First-principles data

G0W0@r2SCAN (with r2SCAN's spin-orbit coupling added) gives rhombohedral NaBiS2 in R-3m, no. 166 a computed min. direct gap (G0W0, incl. SOC) of 1.80 eV and a computed Eg,dir − Eg (G0W0+SOC) of 0.09 eV.
r2SCAN, under hydrostatic pressure gives rhombohedral Sc6WO12 in R-3, no. 148 a bulk modulus under hydrostatic pressure of 181 GPa.
HSEsol gives tetragonal Ba4In2Te2S5 in P4/mbm, no. 127 (remark: without LO-TO splitting) an ω_max(Γ) of 364 cm^-1.
DFT-r2SCAN gives orthorhombic ZrTi3N4 in Cmmm, no. 65 a mean atomic volume of 10.2 Å^3/atom.
DFT-PBEsol predicts that hexagonal CoSn in P6/mmm, no. 191 has a compression modulus of 146 GPa.
DFT-r2SCAN gives an orthorhombic Sc2GeAs(010) slab in Cmcm, no. 63 a vacuum work function of 4.24 eV.
r2SCAN+U predicts that monoclinic Li4Ni3Sn(PO4)4 in Pm, no. 6 (remark: the magnetic order is undecided) has a largest atomic magnetic moment of 1.72 μ_B, a μ0M of 0.08 T and an energy advantage of parallel spin alignment over the best alternative arrangement of -6 meV per magnetic atom.
DFT-r2SCAN gives V3Sb in Pm-3m a majority-minus-minority spin polarisation of the current of 0.00 %, a minimum directional plasma frequency of 2.59 eV, a largest principal value of the plasma frequency tensor of 2.59 eV, a ρλ figure of merit of 25.8 10⁻¹⁶ Ω m², a ρ0λ along the optimal transport axis of 25.8 10⁻¹⁶ Ω m² and a product of bulk resistivity and mean free path along the least favourable axis of 25.8 10⁻¹⁶ Ω m².
In experiments on As (R-3m), the bulk modulus is 59 GPa. r2SCAN+D4 gives gray As in R-3m a compression modulus of 40 GPa.
r2SCAN, from the optical spectrum predicts that HfMoAl in Amm2 has a Drude plasma frequency of 2.45 eV.
r2SCAN+rVV10, at 300 K with vibrations gives cubic Laves phase LaAl2 in Fd-3m a r2SCAN volume at 300 K including vibrational effects of 22.49 Å^3/atom.
In experiments on NiTiO3 (R-3), the ordered moment is 2.25 μB (powder, for Ni, neutron diffraction) and the saturation moment per atom is 0.446 μB (in a saturating field, 1.5 K, pulsed-field magnetisation). r2SCAN+U gives LiNbO3-type NiTiO3 a largest atomic magnetic moment of 1.67 μ_B, a μ0M of 0.00 T and an energy advantage of parallel spin alignment over the best alternative arrangement of -7 meV per magnetic atom.
DFT-r2SCAN gives orthorhombic Bi2WO6 in Pca2_1, no. 29 a high-frequency dielectric constant of 5.68, a lowest optical phonon frequency at Γ of 36 cm^-1, a highest zone-centre vibrational frequency including the LO shift of 985 cm^-1 and an average polar-mode frequency ⟨ω⟩ of 80 cm^-1.
DFT-HSE06 predicts that orthorhombic Nd3TaO7 in Cmcm, no. 63 has a crystallographic density Dx of 7.64 g cm⁻³ and an energy relative to competing phases of 10 meV/atom.
r2SCAN+rVV10 gives rhombohedral AuInSe2 in R-3m, no. 166 an enthalpy of formation of -0.38 eV per atom.
r2SCAN+rVV10 gives a tetragonal ZnSnBi2(116) slab in I-42d, no. 122 an E_surf of 0.53 J m-2.
DFT-HSE06 predicts that tetragonal TlIn3Se4 in I422, no. 97 has a computed smallest direct gap of 0.62 eV.
DFT-r2SCAN gives tetragonal Nb4FeSi in P4/mcc, no. 124 a crystallographic density Dx of 7.79 g cm⁻³, an energy relative to competing phases of 78 meV/atom, a cohesive energy of the solid of 6.09 eV per atom and a Fermi-level density of states of 0.91 per eV per atom.
AMSET without the carriers' screening of phonons (r2SCAN's bands fitted to HSE06's, with spin-orbit coupling) predicts that rock-salt BaTe in Fm-3m, no. 225 has a μp at 600 K from AMSET of 8 cm²/(V s), a peak thermoelectric power factor (PF) for holes calculated with AMSET at 600 K of 5.0 μW/(cm K²), a Seebeck coefficient calculated with AMSET at 600 K and a hole concentration of 10¹⁹ cm⁻³ of 382 uV/K, a p-type zT_max at 600 K for an assumed κ_lat of 0.23, a second-best-axis μp at 600 K computed with AMSET of 8 cm²/(V s) and a polar optical phonon scattering rate of holes in the pure crystal at 600 K of 369.1 per ps.
DFT-r2SCAN predicts that tetragonal BaLa2ZnO5 in I4/mcm, no. 140 has a net magnetization of 0.00 Bohr magnetons per atom.
DFT-r2SCAN gives orthorhombic Li2SiSe3 in Cmc2_1, no. 36 a compression modulus of 32 GPa.
DFT-r2SCAN predicts that Ho2Al2Ge3 in C2/m has an enthalpy of formation of -0.62 eV per atom.
DFT-r2SCAN predicts that a tetragonal CaCu2O2(101) slab in P4_12_12, no. 92 has an E_surf of 1.03 J m-2.
Boltzmann equation in r2SCAN+rVV10 gives kesterite Ag2ZnGeS4 a coherence fraction κC/(κP + κC) at 300 K from r2SCAN BTE calculations of 19.49 %, a max-to-min anisotropy ratio of the phonon thermal conductivity at 300 K from r²SCAN BTE calculations of 1.26, a smallest eigenvalue of the κL tensor at 300 K (r2SCAN-BTE) of 0.57 W m⁻¹ K⁻¹, a mean relative phonon linewidth at 300 K (BTE, r2SCAN) of 4.32 % and a lattice thermal conductivity (κxx + κyy + κzz)/3 at 300 K (r2SCAN, BTE) of 0.67 W m⁻¹ K⁻¹.